Calculated properties

Crystal, Symmetry, System, Method, Remark, Result, expt.
Sc4InN5, R-3m, +0.8% biaxial strain in the (0001) plane, PBEsol, -, a-axis lattice constant 3.220 Å; c-axis lattice parameter 38.65 Å; density ρ 5.236 g/cm^3; average nearest-neighbor distance 2.250 Å; shortest Sc–X distance (X in the first shell) 2.228 Å; first-shell Sc bond distance (max.) 2.259 Å, -
InScO3, R-3, -, r²SCAN, -, volume 12.3 Å³/atom, -
AlGa2P3, I-4m2, +2% biaxial strain in the (001) plane, GFN1-xTB (tight binding), -, strain energy 5.473 meV per atom; mean in-plane normal stress in the tension-positive convention 1.943 GPa, -
Pb2SSe, P4/mmm, +1% uniaxial strain along [001], WC, -, volume 27.8 Å³/atom, -
Mo2S2SeTe, P3m1, -, rVV10, -, a-axis lattice constant 3.339 Å; c-axis lattice parameter 26.15 Å; density ρ 6.085 g/cm^3; average nearest-neighbor distance 2.546 Å, -
Y2ScIn3N6, C2, +0.8% uniaxial strain along [001], HSEsol, -, calculated band gap Eg 2.25 eV, -
BaSrHfTiO6, Pmm2, -4.5% biaxial strain in the (001) plane, PET-MAD-S 1.6 (machine-learned potential), -, strain energy 57.39 meV per atom; mean in-plane normal stress in the tension-positive convention -12.51 GPa, -
wurtzite AlAs, P6_3mc, -, GW (G0W0 from PBEsol), -, calculated band gap Eg 2.33 eV, "AlAs (phase not stated): band gap = 2.23 eV (indirect, Gamma-X)"
Ba2ZrTiO6, P4/mmm, -, PBE, -, a-axis lattice constant 5.823 Å; c-axis lattice parameter 4.154 Å; density ρ 6.009 g/cm^3; average nearest-neighbor distance 2.203 Å, -
Fe2CoPd, P4/mmm, +1.5% shear strain between [100] and [001], WC, -, net magnetization 1.84 μB/atom, -
PbSnZr2O6, R3m, -, SevenNet-0 (machine-learned potential), -, polycrystalline shear modulus in the Voigt-Reuss-Hill approximation 40.71 GPa; VRH Young's modulus 107.8 GPa; elastic stiffness constant C11 194.0 GPa; elastic stiffness constant C12 93.13 GPa; elastic stiffness constant C13 59.87 GPa; elastic stiffness constant C33 133.7 GPa, -
HgS, Cmcm, -, PBEsol, doubtful: it includes the strain energy of another functional's geometry, formation enthalpy 0.00 eV/atom, HgS (phase not stated): formation enthalpy = -58.2 kJ/mol (298 K)
lacunar spinel Mo4GaSe8, -, -1.6% biaxial strain in the (001) plane, LDA, doubtful: the smearing may have much effect on the result, net magnetization 0.00 μB/atom, -
ZrTiSi2, Pmn21, -1.5% uniaxial strain along [100], PET-OMat-S (machine-learned potential), -, strain energy 1.820 meV per atom; axial stress under uniaxial loading (tensile positive) -2.403 GPa, -
rocksalt RbBr, -, -, PBEsol, -, a-axis lattice constant 6.848 Å; density ρ 3.421 g/cm^3; average nearest-neighbor distance 3.424 Å, "a = 6.9 Å, density = 3.351 g/cm³ (single crystal, 298 K)"
CuZn5O6, Cm, -, BLYP, doubtful, formation enthalpy -1.40 eV/atom, -
spinel Sn3N4, Fd-3m, -, revTPSS, -, calculated band gap Eg 0.41 eV, "band gap = 1.55 eV (γ, spinel)"
Ni, Fm-3m, -, PBEsol, -, volume 10.4 Å³/atom, "volume = 10.94 Å³/atom (293 K, diffraction)"
L10 NiFe, P4/mmm, +3% biaxial strain in the (100) plane, SevenNet-l3i5 (machine-learned potential), -, lowest Γ-point phonon frequency excluding acoustic modes (imaginary reported as negative) 153.5 cm-1, -
Y2ScInN4, Cm, -, PBEsol, -, lowest Γ-point phonon frequency excluding acoustic modes (imaginary reported as negative) 107.1 cm-1, -
Ta2O5, Cmmm, +1.5% uniaxial strain along [001], RPBE, -, volume 14.5 Å³/atom, unstrained Ta2O5 (Pmmm): volume = 12.73 Å³/atom (diffraction)
SnS2, -, 2D sheet, HSE06, -, ionization potential (IP) 7.41 eV, -
GeSiS4, P-4m2, -, r2SCAN+rVV10, -, lowest Γ-point phonon frequency excluding acoustic modes (imaginary reported as negative) 44.50 cm-1, -
TiCo2PtSi4, Pm, -, PET-OMat-S (machine-learned potential), -, volume 13.6 Å³/atom, -